In6TaVO8 (Pmm2, No. 25), -0.8% biaxial strain in the (001) plane
functional: r2SCAN
calculated smallest direct gap: 1.456 eV

C8H18N2Te4 (C2/m)
functional: rVV10
calculated smallest direct gap: 0.840 eV

ordered Ca3Si0.5Ge0.5O (P4/mmm, No. 123)
functional: HISS
calculated smallest direct gap: 0.702 eV
shear modulus (Hill average): 57.84 GPa
Young's modulus (Hill average): 134.3 GPa
elastic constant C11: 143.6 GPa
elastic constant C12: 27.14 GPa
elastic constant C13: 27.16 GPa
measured: Ca3Si0.5Ge0.5O (alloy, Pnma): band gap 0.84 eV (diffuse reflectance)

ordered Ga0.8Al0.2As0.6Sb0.4 (Imm2, No. 44), +1.5% biaxial strain in the (100) plane
functional: r2SCAN
calculated smallest direct gap: 0.358 eV

fergusonite LuNbO4 (C2/c, No. 15), on the lattice of DyNbO4
functional: HSE06
calculated smallest direct gap: 5.379 eV
hole mass (harmonic mean over directions): 1.676 m_e

SiS2 (I-42d, No. 122), at 6 GPa
functional: DD-RSH-CAM
calculated smallest direct gap: 3.895 eV

C6H9FO4 (P212121, No. 19), at 4 GPa
functional: r2SCAN+D3(BJ)
calculated smallest direct gap: 4.585 eV

HgCr2O4 (I41/amd), -1% biaxial strain in the (100) plane
functional: GW (G0W0 from r2SCAN)
calculated smallest direct gap: 2.149 eV

C8H14O6Te2 (P-1, No. 2)
functional: r2SCAN+D3(BJ)-ATM
calculated smallest direct gap: 4.012 eV

Cu2MgGeTe4 (I-4, No. 82)
functional: r2SCAN
calculated smallest direct gap: 0.276 eV

BS (Fmm2)
functional: CAM-B3LYP
calculated smallest direct gap: 7.543 eV

ordered In0.875Ga0.125Se0.5S0.5 (P3m1, No. 156), at 2 GPa
functional: evGW0@PBEsol
calculated smallest direct gap: 1.299 eV

ordered Cd0.2Zn0.8S0.4Se0.6 (I-4m2, No. 119)
functional: HSE06
calculated smallest direct gap: 2.294 eV

YAuOS (Cmme, No. 67), +1% biaxial strain in the (001) plane
functional: PBEsol
calculated smallest direct gap: 0.367 eV

Sr3In2O6 (I4/mmm, No. 139), +1.5% biaxial strain in the (001) plane
functional: DD-PBE0
calculated smallest direct gap: 3.230 eV

Ti3Si2GeN8 (Cm), at 10 GPa
functional: DD-r2SCANH
calculated smallest direct gap: 2.301 eV